At the LDA level, CsCd13 (space group Fm-3c) shows a calculated bandgap energy of 0.00 eV.

At the PET-OMAD-S (machine-learned potential) level, Ca$_4$IBr$_7$ (space group No. 8) shows a heat of formation of -2.11 eV per atom.

At the PBE level, the indium gallium oxide InGa$_3$O$_6$ (space group No. 8) (under biaxial strain of +1.5% in the (001) plane) (remark: doubtful) shows a hole effective mass (harmonic mean over directions) of 1.609 m_0.

At the EAM (force field) level, CoCuAl intermetallic (space group No. 156) (remark: doubtful: it relaxed to a cell whose proportions differ from the given one's by over 8%) shows a second-order elastic constant C$_{44}$ of 25.58 GPa, a ν$_H$ of 0.338, a polycrystalline longitudinal sound velocity of 4.415 km/s, a transverse wave speed c$_T$ in a polycrystalline solid of 2.186 km/s and a θ$_D$^el of 309.8 K.

At the PBE level, wurtzite InP shows a volume per atom of 26.4 A^3/atom. Experimentally, InP (F-43m) has a volume of 25.03 Å³/atom (diffraction).

According to PBEsol, CoNiGeSi (space group Pmc21) (-0.75% uniaxial strain along [010]) has a longest Ni bond length in the first coordination shell of 2.741 angstrom and a mean lateral strain ε$_{lat}$ of 0.282 %.

At the EAM (force field) level, Ag$_8$Cu$_7$Al intermetallic (space group No. 156) (-0.75% axial strain in the [11$\bar{2}$0] direction) shows a strain-induced change in total energy of 0.255 meV/atom and a uniaxial stress σ (positive in tension) of -0.730 GPa.

At the SevenNet-l3i5 (machine-learned potential) level, InBSF4 (space group F-43m) shows a lowest Γ-point phonon frequency excluding acoustic modes (imaginary reported as negative) of -100.0 cm⁻¹.

According to PBE, WTiGe$_2$Si$_2$ (space group No. 5) has a heat of formation of -0.20 eV per atom.

At the PBEsol level, the hafnium titanium oxide HfTiO$_4$ (space group No. 12) (under biaxial strain of +3% in the (001) plane) shows a CBM effective mass of 2.50 m_0.

According to PET-OMat-S (machine-learned potential), CuHfTiSb3 (space group Pmm2) (remark: without LO-TO splitting) has a highest-frequency Γ mode without LO–TO splitting of 222 cm⁻¹.

At the PBEsol level, a sheet of zirconium tin sulfide ZrSn$_2$S$_6$ (under an in-plane biaxial strain of +1%) shows an ionisation energy of 6.71 eV.